Within r2SCAN, GdMgZn2 (No. 225) is found to have a bulk modulus of 64 GPa.
Within r2SCAN+rVV10, Zr(IO3)4 (No. 85) is found to have a cell volume per atom of 15.2 Å^3/atom. Experiment gives it a volume of 15.47 Å³/atom (diffraction).
Within r2SCAN+U, with Eu²⁺ and U = 5 eV, EuSeO3 (Ama2) is found to have a bottom of the unoccupied 4f states (r2SCAN+U) of 12.9 eV and a highest filled 4f level in r2SCAN+U of 2.1 eV.
Within HSE06, Cs2CeAt6 (No. 87) is found to have a theoretical band gap of 1.52 eV.
Within PBE, NaUS2 (No. 166) is found to have a net magnetization of 0.00 μ_B/atom.
Within r2SCAN, Rb2Ca9Se9 (No. 129) is found to have a D_calc of 3.31 g/cc, a decomposition energy ΔE_d (compound minus competing phases) of 28 meV per atom, a cohesive energy of 4.21 eV per atom and a density of states at the Fermi energy of 0.13 per eV per atom.
Within HSE06, Cs5AuP2 (No. 166) is found to have a theoretical minimum vertical gap between the valence and conduction bands of 1.71 eV.
Li2MoO4 (I-4) was studied in HSE06, where its theoretical band gap equals 5.81 eV.
Within r2SCAN+rVV10, AgSrLuTe3 (No. 63) is found to have an E_form of -1.35 eV per atom.
Within r2SCAN+rVV10, Cu2As2Te3I2 (No. 164) is found to have an E_form of -0.07 eV per atom.
Within PBE, LaIrIn2 (No. 63) is found to have a D_calc of 9.79 g/cc, a decomposition energy ΔE_d (compound minus competing phases) of -19 meV per atom, a cohesive energy of 4.62 eV per atom and a density of states at the Fermi energy of 0.53 per eV per atom.
Li2PtF6 (No. 136) was studied in r2SCAN, where its G-modulus equals 27 GPa and its elastic modulus (E) equals 70 GPa.
Within r2SCAN+rVV10, SbCH3Cl2 (No. 11) is found to have an E_form of -0.49 eV per atom.
Within r2SCAN linear response, Monte Carlo, NiPtO2 (No. 166) (transition: Curie) is found to have a T_C from linear-response J_ij of 396 K.
AgClF4 (No. 140) was studied in r2SCAN, where its E_form equals -0.86 eV per atom.
Within r2SCAN+U, MgFeF6 (No. 5) (remark: the magnetic order is undecided) is found to have a maximum on-site magnetic moment of 3.30 Bohr magnetons, a net magnetization of 0.44 T and an energy gain of the FM state over the most stable alternative spin configuration of 0.0 meV per magnetic atom.